{"compound": "CrCoPt2", "space_group": "P4/mmm", "method": "r2SCAN", "total DOS at the Fermi energy calculated with SOC [per eV per atom]": 0.60, "cohesive energy with SOC [eV/atom]": 4.87}
{"compound": "Pd3TlH", "space_group": "Pm-3m", "method": "r2SCAN", "CIELAB lightness": 87, "CIE a*": 0.00, "b* coordinate in CIELAB colour space": 7, "C* (CIELAB color)": 7}
{"compound": "boron disulfide", "space_group": "P21/c", "method": "r2SCAN+rVV10", "2p orbital population per B atom (occupied states)": 2.3, "3p orbital population per S atom (occupied states)": 4.2, "mean energy of the filled sulfur 3p states measured from the valence band edge [eV]": -3.38}
{"compound": "LiTi2O4", "space_group": "C2/m", "method": "r2SCAN+U", "average volume per atom [Å³/atom]": 10.8, "experiment": "LiTi2O4 (Fd-3m): volume 10.55 Å³/atom (diffraction)"}
{"compound": "Mg4Zr3", "space_group": "I4/mmm", "method": "r2SCAN", "4d orbital population per Zr atom (occupied states)": 3.3, "centre of gravity of the occupied Zr 4d states with respect to the Fermi energy [eV]": -1.43}
{"compound": "Mg3Ir2Si", "space_group": "Fd-3m", "method": "r2SCAN", "absorptive part of the interband relative permittivity at 0.5 eV": 36, "absorptive part of the interband relative permittivity at 0.75 eV": 30, "absorptive part of the interband relative permittivity at 1 eV": 24, "absorptive part of the interband relative permittivity at 1.25 eV": 22, "absorptive part of the interband relative permittivity at 1.5 eV": 20, "absorptive part of the interband relative permittivity at 2 eV": 21}
{"compound": "Hg3USe2Cl6", "space_group": "C2/m", "method": "r2SCAN+rVV10", "electron band mass [mₑ]": 1.00}
{"compound": "NaTiBr4", "space_group": "P2/m", "method": "r2SCAN+U+rVV10", "formation enthalpy [eV/atom]": -1.54}
{"compound": "TiFeC", "space_group": "P-62m", "method": "r2SCAN", "Bader partial charge averaged over Ti sites [e]": 1.53, "Bader partial charge averaged over Fe sites [e]": 0.08, "Bader partial charge averaged over C sites [e]": -1.61}
{"compound": "K2LiLuBi2", "space_group": "Ibam", "method": "r2SCAN+rVV10", "electric field gradient V_zz at Bi [×10²¹ V/m²]": 23.1, "asymmetry parameter of the electric field gradient at Bi": 0.07, "magnitude of the Bi quadrupole coupling constant [MHz]": 236, "highest Bi NQR frequency [MHz]": 39.3}
{"compound": "15R-SiC", "space_group": "R3m", "method": "r2SCAN shifted to the HSE06 gap", "RI (long-wavelength limit)": 2.50, "high-frequency relative permittivity": 6.24, "refractive index n (λ = 589 nm)": 2.57, "long-wavelength Δn": 0.037, "Δn(589 nm)": 0.045, "Abbe coefficient": 31, "experiment": "refractive index 2.69 (15R, at 589.5 nm, along c, 300 K), electronic permittivity 6.52 (15R, in the basal plane, 300 K); SiC (15-layer polytype, R3m): size of the birefringence 0.0474 (doped, at 584 nm, interference fringes in a prism)"}
{"compound": "Mg2ScNbN4", "space_group": "P2/m", "method": "r2SCAN", "linear pressure coefficient of E_g [meV/GPa]": -5.9, "calculated band gap volume deformation potential [eV]": 1.16, "calculated direct-gap volume deformation potential a_V [eV]": 1.16, "bulk modulus (K) [GPa]": 197}
{"compound": "ScCu4Ga2", "space_group": "R-3m", "method": "r2SCAN", "ρ [g/cm3]": 7.23}
{"compound": "Ra2SeS", "space_group": "R-3m", "method": "r2SCAN+rVV10", "distance between the nearest radium and sulfur atoms [Å]": 3.31, "distance between the nearest radium and selenium atoms [Å]": 3.38}
{"compound": "Tl2LaAcSe4", "space_group": "P2/m", "method": "r2SCAN+rVV10 shifted to the HSE06 gap", "RI (long-wavelength limit)": 2.63, "high-frequency relative permittivity": 6.89, "refractive index n (λ = 589 nm)": 2.86, "long-wavelength Δn": 0.003, "Δn(589 nm)": 0.004, "photon energy at which the direct absorption coefficient reaches 1 μm⁻¹ [eV]": 2.94}
{"compound": "La2Pd4As3P", "space_group": "P-4m2", "method": "r2SCAN", "absorption cross section per particle volume (C_abs/V) for a small sphere immersed in water, 400 to 700 nm [μm²/μm³]": 17, "absorption cross section per particle volume (C_abs/V) for a small sphere immersed in water, 700 to 1350 nm [μm²/μm³]": 8.2}
{"compound": "AgScSnTe3", "space_group": "Cmcm", "system": "119Sn Mössbauer spectrum", "method": "r2SCAN+rVV10", "δ_IS (Sn, rel. to CaSnO3 or SnO2) [mm/s]": 3.71, "nuclear quadrupole splitting of Sn [mm/s]": 0.36, "electric field gradient V_zz at Sn [×10²¹ V/m²]": -4.24, "asymmetry parameter of the electric field gradient at Sn": 0.27}
{"compound": "C19H16N2O4", "space_group": "P1", "method": "r2SCAN+rVV10", "average volume of carbon atoms by Bader partitioning [Å³]": 9.8, "average volume of hydrogen atoms by Bader partitioning [Å³]": 5.3, "average volume of oxygen atoms by Bader partitioning [Å³]": 16.7, "average volume of nitrogen atoms by Bader partitioning [Å³]": 15.5}
{"compound": "Sc6Zn5", "space_group": "Immm", "method": "r2SCAN", "density of states at the Fermi level [per eV per atom]": 0.88}
{"compound": "AgZn2Al", "space_group": "Pmm2", "method": "r2SCAN", "nearest-neighbour spacing d(Zn–Zn) [Å]": 2.72, "distance between the nearest silver and aluminum atoms [Å]": 2.74}
{"compound": "VMoRu2", "space_group": "P4/mmm", "method": "r2SCAN", "remark": "metallic, and in good metals electrons carry most of the heat", "B/G": 2.62, "compressional wave velocity [km/s]": 6.40, "transverse acoustic velocity [km/s]": 3.22, "Debye sound velocity v_D [km/s]": 3.61, "T_Debye [K]": 446, "minimum lattice thermal conductivity κ_min [W/m-K]": 1.2}
{"compound": "Cs4HBrCl2", "space_group": "P2/m", "method": "r2SCAN+rVV10", "3p orbital population per Cl atom (occupied states)": 5.8, "mean energy of the filled chlorine 3p states measured from the valence band edge [eV]": -2.53}
{"compound": "Zr6In2ON", "space_group": "I4/mmm", "method": "r2SCAN", "unscreened Drude ħω_p [eV]": 2.64, "lowest-energy plasmon [eV]": 15.59, "solar absorptance at zero transmittance [%]": 44, "visible transmittance T_vis at a film thickness of 10 nm [%]": 19, "hyperbolic bandwidth [eV]": 0.00, "interband ε_2 averaged over 800–2500 nm": 34}
{"compound": "W2RhIr9", "space_group": "P4/mmm", "method": "r2SCAN", "W 5d PDOS at E_F (states/eV/W atom)": 0.53, "Rh 4d PDOS at E_F (states/eV/Rh atom)": 1.61, "Ir 5d PDOS at E_F (states/eV/Ir atom)": 0.60}